Simulation summary

HSE06, on the structure from r2SCAN, of the electrons alone, at long wavelengths gives orthorhombic dicadmium stannate a HSE06 refractive index of 2.089 and a Δn (HSE06) of 0.024.

HSE06, on the structure from r2SCAN+U, of the electrons alone, at long wavelengths gives VSnO4 (Cmmm, no. 65) a HSE06 refractive index of 2.303 and a Δn (HSE06) of 0.290.

HSE06, on the structure from r2SCAN+U, of the electrons alone, at long wavelengths predicts that manganese orthoborate (Pnnm, no. 58) has a HSE06 refractive index of 1.816 and a Δn (HSE06) of 0.031. As measured, it has a refractive index of 1.792 (at 589 nm, least principal value).

HSE06, on the structure from r2SCAN, of the electrons alone, at long wavelengths gives V4Al2O9 (P-3c1, no. 165) a HSE06 refractive index of 2.211 and a Δn (HSE06) of 0.077.

HSE06, on the structure from r2SCANh, of the electrons alone, at long wavelengths gives ilmenite zinc tin trioxide a HSE06 refractive index of 1.991 and a Δn (HSE06) of 0.071.

HSE06, on the structure from r2SCAN, of the electrons alone, at long wavelengths predicts that Mg2GeO4 (Fd-3m) has a HSE06 refractive index of 1.760 and a Δn (HSE06) of 0.000. As measured, it has a refractive index of 1.769 (powder, at 589 nm, grain immersion in white light).

HSE06, on the structure from HSEsol, of the electrons alone, at long wavelengths predicts that InAl3Te4 (P63mc) has a HSE06 refractive index of 2.673 and a Δn (HSE06) of 0.355.

HSE06, on the structure from r2SCAN+rVV10, of the electrons alone, at long wavelengths gives C3O6N8 (P2_12_12, no. 18) a HSE06 refractive index of 1.631 and a Δn (HSE06) of 0.129.

HSE06, on the structure from r2SCANh, of the electrons alone, at long wavelengths predicts that NbKS5 (P2_1/c, no. 14) has a HSE06 refractive index of 2.308 and a Δn (HSE06) of 0.610.

HSE06, on the structure from r2SCANh, of the electrons alone, at long wavelengths gives HgP (R-3m, no. 166) a HSE06 refractive index of 4.728 and a Δn (HSE06) of 1.342.

HSE06, on the structure from r2SCAN+U, of the electrons alone, at long wavelengths predicts that pseudobrookite-type cobalt dititanate has a HSE06 refractive index of 2.193 and a Δn (HSE06) of 0.101.

HSE06, on the structure from r2SCAN+rVV10, of the electrons alone, at long wavelengths gives B6As (R-3m) a HSE06 refractive index of 2.670 and a Δn (HSE06) of 0.032.

HSE06, on the structure from r2SCANh, of the electrons alone, at long wavelengths predicts that SnTi3O8 (P2, no. 3) has a HSE06 refractive index of 2.300 and a Δn (HSE06) of 0.136.

HSE06, on the structure from r2SCANh, of the electrons alone, at long wavelengths predicts that calcite-type lutetium orthoborate has a HSE06 refractive index of 1.768 and a Δn (HSE06) of 0.078.

HSE06, on the structure from r2SCANh, of the electrons alone, at long wavelengths gives SnAl2Ga3La3O14 (P321, no. 150) a HSE06 refractive index of 1.866 and a Δn (HSE06) of 0.001.

HSE06, on the structure from r2SCAN+U, of the electrons alone, at long wavelengths predicts that zinc-blende cobaltous oxide (F-43m, no. 216) has a HSE06 refractive index of 2.111 and a Δn (HSE06) of 0.000. Experiment gives CoO (Fm-3m) a refractive index of 2.3 (at 589 nm).

HSE06, on the structure from r2SCAN+U, of the electrons alone, at long wavelengths gives V3CaO8 (P2_1/m, no. 11) a HSE06 refractive index of 3.209 and a Δn (HSE06) of 2.128.

HSE06, on the structure from r2SCANh, of the electrons alone, at long wavelengths gives Ca(N3)2 (Fddd) a HSE06 refractive index of 1.713 and a Δn (HSE06) of 0.377.

HSE06, on the structure from r2SCAN+rVV10, of the electrons alone, at long wavelengths predicts that La2Sr2O5 (Cmce, no. 64) has a HSE06 refractive index of 2.003 and a Δn (HSE06) of 0.061.

HSE06, on the structure from r2SCAN+U, of the electrons alone, at long wavelengths predicts that pseudobrookite-type ferrous dititanate has a HSE06 refractive index of 2.250 and a Δn (HSE06) of 0.100.

HSE06, on the structure from r2SCANh, of the electrons alone, at long wavelengths gives CdAg2O4 (I4_1/amd, no. 141) a HSE06 refractive index of 2.382 and a Δn (HSE06) of 0.780.

HSE06, on the structure from r2SCAN, of the electrons alone, at long wavelengths predicts that HgMgO2 (R-3m, no. 166) has a HSE06 refractive index of 2.126 and a Δn (HSE06) of 0.234.

HSE06, on the structure from r2SCAN+rVV10, of the electrons alone, at long wavelengths predicts that chalcopyrite BeSiAs2 has a HSE06 refractive index of 3.048 and a Δn (HSE06) of 0.013.

HSE06, on the structure from r2SCANh, of the electrons alone, at long wavelengths gives WO3 (P21/c) a HSE06 refractive index of 2.197 and a Δn (HSE06) of 0.240. Measurements on WO3 (phase not stated) find a refractive index of 2.2 (film, at 500 nm, effective index, CVD at 400 C on Si(111), as-deposited, ellipsometry).